Calculated properties

With r2SCAN+D3(BJ)-ATM, we obtain for Hf8C3N3S2 (#164) an electronic density of states near the Fermi level (within about 0.4 eV) of 0.273 states/eV per atom.
With BEEF-vdW, we obtain for yttrium at the calcium position in CaPd2Ga3 (#191) (on 1 of 6 sublattice sites) (remark: doubtful: it includes the strain energy of another functional's geometry) an energy of substitution of -0.5 eV.
Calculations on a CsInBr3(10-10) slab (#148) (4.7 Å thin film) with PBEsol yield an E_surf of 0.1 J/m^2.
With vdW-DF-cx, we obtain for LiFeSn2O6 (#15) (remark: not the ground state) a highest spin magnetic moment among all atomic sites of 4.020 μ_B.
With r2SCAN, we obtain for Hf substituting for W in wolframite-type MgWO4 (P2/c) (1 in 8) a theoretical largest spacing between adjacent energy levels near the Fermi level of 2.801 eV and a theoretical energy separation between the highest filled and lowest empty states of 0.629 eV. When undoped MgWO4 (P2/c) is measured, the band gap is 4.95 eV (77 K, excitation threshold of thermally stimulated luminescence).
With r2SCAN+rVV10+SOC, we obtain for neutral palladium on the titanium site (site 1 of 2) in Ti2PdSi2 (#12) (30 atoms per supercell, pure elements as reference) (remark: doubtful: it includes the strain energy of another functional's geometry) an E_form of 0.9 eV.
Calculations on neutral silicon on the manganese site (next to 9 Mn and 3 Si) in Mn5Si (#189) (36 atoms per supercell) with PBEsol yield an electronic density of states near the Fermi level (within about 0.4 eV) of 1.174 states/eV per atom, a spin polarization around the Fermi energy of 1.59 %, a net spin magnetic moment per cell of 0.773 μ_B and a highest spin magnetic moment among all atomic sites of 0.532 μ_B.
With LDA, we obtain for a NiSn2(010) slab (#62) (8.0 Å thin film) a work function Φ of 4.6 eV.
With r2SCAN+D3(BJ), we obtain for SrRhGe2Si (I4mm) an electronic density of states near the Fermi level (within about 0.4 eV) of 0.356 states/eV per atom.
Calculations on ScVIr6 (#123) with r2SCAN yield a volume of 15 Å3/atom.
Calculations on Y3PSe2 (#164) with PET-OMat-S (machine-learned potential) yield a volume of 24 Å3/atom.
With PBEsol+SOC, we obtain for a CeTeCl(001) slab (#129) (8.1 Å thin film) an electronic density of states near the Fermi level (within about 0.2 eV) of 2.625 states/eV per atom, a highest spin magnetic moment among all atomic sites of 0.926 μ_B and a max. abs. orbital moment on a single atom of 1.039 μ_B.
With vdW-DF3-opt1, we obtain for a TaNbN(001) slab (#11) (10.8 Å thin film) an electronic density of states near the Fermi level (within about 0.2 eV) of 0.737 states/eV per atom.
Calculations on a CuInSn(110) slab (#216) (4.5 Å thin film) with r2SCAN yield an E_surf of 0.7 J/m^2.
With r2SCAN+SOC, we obtain for Ir4SnP11 (#1) (far configuration) a theoretical largest spacing between adjacent energy levels near the Fermi level of 0.208 eV and a theoretical energy separation between the highest filled and lowest empty states of 0.000 eV.
Calculations on the (11-20) surface of Fe3CoNi (R3m) (7.4 Å film) with r2SCAN (remark: not the ground state) yield a work function Φ of 4.1 eV.